Computed values

1. INaSiSr2 [P4mm], +4.5% shear strain between [100] and [001]: vdW-DF-C09 E_strained − E_unstrained 0.560 meV per atom, shear stress τ 0.092 GPa
2. Sr-Ni-Ag compound SrNi2Ag3 [P6/mmm], +1% biaxial strain in the (0001) plane: DFT-LDA (remark: doubtful) N(E) within ~0.2 eV of EF 0.569 states/eV per atom
3. C2MoSi [P3m1], +3% biaxial strain in the (10-10) plane, other dimensions held: r2SCAN meta-GGA mean distance to the closest neighbouring atom 1.966 Å, min. Si–1NN distance 1.903 Å, longest Si–neighbour distance in the first coordination sphere 2.006 Å
4. molybdenum vanadium nitride MoVN2 [P4/mmm]: r2SCAN meta-GGA (remark: doubtful) N(E) within ~0.2 eV of EF 0.565 states/eV per atom, average Fermi velocity 4.091 10⁵ m/s, degree of spin polarisation around EF -3.29 %, largest atomic spin magnetic moment 1.490 Bohr magnetons
5. Co-Pd compound Co6Pd [C2/m], -3% biaxial strain in the (100) plane: PET-OMat-S (machine-learned potential) atomic volume 11.2 A^3/atom
6. thiospinel nickel cobalt sulphide, +1.5% biaxial strain in the (001) plane: CHGNet 0.3.0 (machine-learned potential) atomic volume 14.6 A^3/atom
7. titanium vanadium silicide TiVSi4 [Amm2], +3.6% biaxial strain in the (001) plane: GGA-PBEsol atomic volume 13.9 A^3/atom
8. ordered PtGe0.5Si0.5 [P2_1/m], +1.12% shear strain between [010] and [001]: GGA-PBE mean distance to the closest neighbouring atom 2.457 Å, min. Ge–1NN distance 2.543 Å, longest Ge–neighbour distance in the first coordination sphere 3.020 Å
9. scandium indium oxide ScIn3O6 [R32], R32 order with 38% unlike pairs: GGA-PBE energy relative to the R3 ordering -0.575 meV per atom
10. ordered W0.5Mo0.5Ge0.5Si1.5 [P4mm], -2% biaxial strain in the (001) plane: GGA-PBE calculated energy band gap 0.00 eV
11. Mg2Y [P63/mmc]: MACE-MPA-0 (machine-learned potential) atomic volume 26.6 A^3/atom
12. zirconium titanium molybdenum nitride ZrTi2MoN4 [R3m], +1.12% shear strain between [0001] and [1-100]: GGA-PBE mean distance to the closest neighbouring atom 2.153 Å, min. Zr–1NN distance 2.237 Å, longest Zr–neighbour distance in the first coordination sphere 2.262 Å
13. tetradymite-type Sb2SeTe2 [R-3m], +2.25% uniaxial strain along [11-20]: PBE+D3(BJ) lowest zone-center optical phonon frequency (negative if imaginary) 48.66 1/cm
14. ordered In0.75Al0.25P0.75As0.25 [P3m1], on the lattice of Ga3AlP3As: GGA-PBEsol mean distance to the closest neighbouring atom 2.354 Å, average distance from the In site to its 4 nearest neighbors 2.416 Å
15. ordered Al0.5Ga0.5P0.5As0.25Sb0.25 [Cm], -1% biaxial strain in the (100) plane: GGA-PBEsol hole effective mass (harmonic mean over directions) 0.194 m_0, E_strained − E_unstrained 2.397 meV per atom, mean in-plane stress σ∥ (positive = tensile) -1.627 GPa
16. ordered AlTe0.5Se0.5 [Cm]: PET-OMat-S+D3(BJ) (machine-learned potential) ΔHf -0.45 eV per atom
17. gallium aluminum phosphide GaAl5P6 [Cm], +2% biaxial strain in the (100) plane: GLLB-SC calculated minimum vertical band gap 2.807 eV
18. titanium tantalum tungsten nitride TiTaWN3 [Pm]: MACE-MPA-0 (machine-learned potential) atomic volume 10.2 A^3/atom
19. cobalt nickel silicide CoNiSi4 [R-3m], +2% biaxial strain in the (0001) plane: r2SCAN meta-GGA N(E) within ~0.2 eV of EF 0.174 states/eV per atom, E_strained − E_unstrained 11.77 meV per atom, mean in-plane stress σ∥ (positive = tensile) 7.282 GPa
20. As2OPb4 [I4/mmm]: GGA-PBEsol (remark: without LO-TO splitting) maximum zone-center phonon frequency (no LO-TO splitting) 190 1/cm
21. strontium magnesium phosphide SrMg2P2 [P-3m1], on the lattice of SrMg2As2: HSE06@PBE calculated minimum vertical band gap 2.503 eV
22. ordered Ge0.5Si0.5O2 [P2]: HSE06@PBE calculated energy band gap 6.37 eV
23. Cd5MgTe6 [C2/m]: r2SCAN meta-GGA atomic volume 28.2 A^3/atom
24. GaCu2InO4 [P2/m]: GGA-PBE average distance from the Ga site to its 6 nearest neighbors 2.053 Å
25. Al3As2N [I-4m2]: GGA-PBEsol atomic volume 17.7 A^3/atom
26. K4CdP2 [R-3m]: GGA-PBEsol theoretical density 2.234 g/cc, mean distance to the closest neighbouring atom 2.893 Å, unit-cell parameter a 5.630 Å, unit-cell edge length c 26.87 Å, average distance from the Cd site to its 2 nearest neighbors 2.390 Å; vs lab value: a = 5.681 Å (single crystal, single-crystal X-ray diffraction)
27. Ni-Cu compound NiCu [Pmmn]: GGA-PBE (remark: doubtful: it includes the strain energy of another functional's geometry) energy relative to the P-6m2 ordering 7.455 meV per atom
28. 1T-nickel ditelluride [P-3m1]: SevenNet-0 (machine-learned potential) atomic volume 23.2 A^3/atom; vs lab value: volume 22.94 Å³/atom (diffraction)
29. ordered GaP0.5As0.5 [Cm], -1% biaxial strain in the (100) plane: DFT-LDA (remark: doubtful) effective mass of electrons 0.07 m_0
30. titanium indium nitride TiInN2 [P4/mmm], on the lattice of HfTiN2: r2SCAN meta-GGA Debye temperature from elastic constants 649.2 K
31. tungsten molybdenum silicide W2MoSi6 [C222], +1% biaxial strain in the (001) plane: PET-OMat-S (machine-learned potential) lowest zone-center optical phonon frequency (negative if imaginary) 139.8 1/cm
32. ordered ZnS0.75Se0.25 [Pm], +1.5% uniaxial strain along [001], other dimensions held: GGA-PBEsol calculated minimum vertical band gap 1.674 eV